Computed values

With r²SCAN+rVV10, we obtain for a neutral aluminum interstitial in Al3 As5 In3 P1 (space group P1) (36-site supercell) a calculated largest energy gap near the Fermi level of 0.687 eV and a calculated gap between the highest occupied and lowest unoccupied levels of 0.000 eV.
Experimentally, InTe (I4/mcm) has a formation enthalpy of -71.2 kJ/mol (298.15 K, direct synthesis in a calorimetric bomb). Calculations on indium(II) telluride (space group Pnnm) with WC (remark: doubtful: it includes the strain energy of another functional's geometry) yield an enthalpy of formation of -0.3 eV atom⁻¹.
With PBEsol, we obtain for the Na1 Rh1 S2 (11-20) surface (space group P-3m1) (slab thickness = 9.0 Å) a calculated min. direct gap of 0.230 eV.
Calculations on the Al2 Cu1 I1 Se3 (010) surface (space group Cm) (slab thickness = 5.8 Å) with PBEsol yield a conduction band minimum below the vacuum level of 4.7 eV.
With PBEsol+SOC, we obtain for a neutral Bi-on-Sn antisite in CuSnBi (space group F-43m) (24-atom cell, from the pure elements) (remark: doubtful: it includes the strain energy of another functional's geometry) a formation energy of 0.3 eV.
Calculations on Hg4 S1 Se6 Te1 Zn4 (space group Pm) with HISS yield an average electron effective mass of 0.09 m_0.
Calculations on the Ba1 Fe2 Se4 (100) surface (space group I4/m) (slab thickness = 3.8 Å) with r2SCAN yield a workfunction of 4.9 eV.
With PET-OMAD-S (machine-learned potential), we obtain for Cd1 O7 V2 Zn1 (space group C2) (remark: doubtful: the cell and its end members may not have kept one structure) a formation energy referenced to the C2/m phases of Cd2V2O7 and Zn2V2O7 of 5.413 meV/atom.
With PET-MAD-S 1.6 (machine-learned potential), we obtain for the (11-20) surface of CsAuF6 (space group R-3m) (16.1 Å film) a surface energy per unit area of 0.1 J m-2.
Calculations on a 2D sheet of Cu1 Mn1 Te3 Y1 (space group Cmcm) (1-layer) with rVV10 yield an enthalpy of formation of -0.4 eV atom⁻¹.
Calculations on lithium substituting for zinc in antiperovskite Ni3ZnC (on 1 of 8 sublattice sites) with HSE06 yield a substitution energy of -0.2 eV.
Calculations on niobium substituting for silicon in β-distrontium silicate (space group P2_1/c) (on 1 of 4 sublattice sites) with HSE06 yield a substitution energy of 3.0 eV.